At the r2SCAN level, CaV₂O₆ [C2/m, No. 12] shows a shear modulus μ of 29.4 GPa, a tensile modulus of 68.5 GPa, a Poisson ratio (ν) of 0.16, a mass density of 3.10 g/cc, a bulk modulus B of 19.7 GPa and an A^U of 6.1. Experiment gives it a bulk modulus of 49.1 GPa (powder, high-pressure synchrotron X-ray diffraction).
According to r2SCAN, CaCuP [P6̄m2, No. 187] has a shear modulus μ of 51.8 GPa, a tensile modulus of 128 GPa, a Poisson ratio (ν) of 0.24, a mass density of 4.02 g/cc, a bulk modulus B of 78.5 GPa and an A^U of 0.43.
At the r2SCAN+rVV10 level, Rb2NiAs2 [Cmcm] shows a shear modulus μ of 13.3 GPa, a tensile modulus of 33.7 GPa, a Poisson ratio (ν) of 0.27, a mass density of 4.48 g/cc, a bulk modulus B of 24.3 GPa and an A^U of 0.90.
According to r2SCAN, Sr4Hf3ZrO12 [P-1] has a shear modulus μ of 94.8 GPa, a tensile modulus of 239 GPa, a Poisson ratio (ν) of 0.26, a mass density of 7.08 g/cc, a bulk modulus B of 165 GPa and an A^U of 0.03.
According to r2SCAN, ordered Hf₀.₂₅Zr₀.₇₅Ru [R3̄m, No. 166] has a shear modulus μ of 93.6 GPa, a tensile modulus of 242 GPa, a Poisson ratio (ν) of 0.29, a mass density of 10.3 g/cc, a bulk modulus B of 196 GPa and an A^U of 0.44.
At the r2SCAN level, Li₄Ca₂MgSi₂N₆ [C2/m, No. 12] shows a shear modulus μ of 90.2 GPa, a tensile modulus of 212 GPa, a Poisson ratio (ν) of 0.18, a mass density of 2.82 g/cc, a bulk modulus B of 104 GPa and an A^U of 0.61.
According to r2SCAN+rVV10, SnVS₃ [Pnma, No. 62] has a shear modulus μ of 22.7 GPa, a tensile modulus of 57.3 GPa, a Poisson ratio (ν) of 0.26, a mass density of 4.38 g/cc, a bulk modulus B of 39.2 GPa and an A^U of 1.1.
According to r2SCAN, CaZnPb [P63mc] has a shear modulus μ of 34.9 GPa, a tensile modulus of 83.7 GPa, a Poisson ratio (ν) of 0.20, a mass density of 6.98 g/cc, a bulk modulus B of 45.5 GPa and an A^U of 0.21.